[PBEsol+DMFT] VNbMoP3 (No. 146): largest lasting moment of a d shell in the paramagnet = 0.217 μB, largest instantaneous moment of a d shell = 1.856 μB, mass enhancement of the quasiparticles = 1.178
[HSE06] HfTiO4 (No. 13), lattice fixed to that of HfZrO4: computed smallest direct gap = 4.206 eV
[r²SCAN+rVV10] Cu2ZnGeTe3S (Cm), +3.6% uniaxial strain along [010]: volume = 24.8 Å³ per atom
[HSE06] MoW3 (Immm), -1% biaxial strain in the (010) plane: computed band gap = 0.00 eV
[vdW-DF-cx] Au2CdSnSe4 (No. 121): lowest optical phonon at the zone centre (negative if imaginary) = -37.89 cm⁻¹
[r²SCAN] YAl2CNO (No. 166), lattice fixed to that of ScAl2CNO: lowest optical phonon at the zone centre (negative if imaginary) = 97.38 cm⁻¹
[OFR2] Na2Bi2O2SSe (No. 99), uniaxial strain ε = -1.5% along [001]: energy relative to the unstrained cell = 1.259 meV/atom, uniaxial stress, positive in tension = -1.093 GPa
[LDA] Li2GaScO4 (P2/m): mean electron effective mass = 0.51 electron masses
[r²SCANh] β-Si3N4, uniaxial strain ε = -2.25% along [11-20]: computed band gap = 5.64 eV [experiment: unstrained Si3N4 (amorphous): band gap = 5.0 eV (298 K)]
[AM05] hexagonal ZnTe (No. 186), [11-20]–[0001] shear strain: +1.2%: computed smallest direct gap = 1.269 eV [experiment: ZnTe (P63mc): band gap = 2.3 eV (nanostructure, micro-photoluminescence of single nanowires at room temperature)]
[r²SCAN-L] AgTi4 (I4/mmm), +3% shear strain between [100] and [001]: density of states within about 0.2 eV of the Fermi level = 1.293 states/eV per atom, energy relative to the unstrained cell = 3.233 meV/atom, shear stress = 2.080 GPa
[MACE-MPA-0 (machine-learned potential)] C40 CrSi2 (No. 180), uniaxial strain ε = +4.5% along [11-20] (remark: without LO-TO splitting): highest zone-center phonon frequency = 421 cm⁻¹ [experiment: CrSi2 (P6222): highest zone-centre phonon = 456 cm⁻¹ (the highest Raman-active mode, at 295 K, by Raman spectroscopy, on a single crystal)]
[PET-OMAD-S (machine-learned potential)] YScO4 (No. 8), under 6 GPa: lowest optical phonon at the zone centre (negative if imaginary) = 167.3 cm⁻¹
[PBEsol] cubic Ca2Sn, uniaxial strain ε = -2% along [001]: volume = 34.3 Å³ per atom
[HSE06] BaRh2Sn (No. 166), uniaxial strain ε = -0.75% along [0001] (remark: without LO-TO splitting): highest zone-center phonon frequency = 206 cm⁻¹
[LDA] MgO (Fm-3m), +3% shear strain between [001] and [110]: energy relative to the unstrained cell = 3.933 meV/atom, shear stress = 4.627 GPa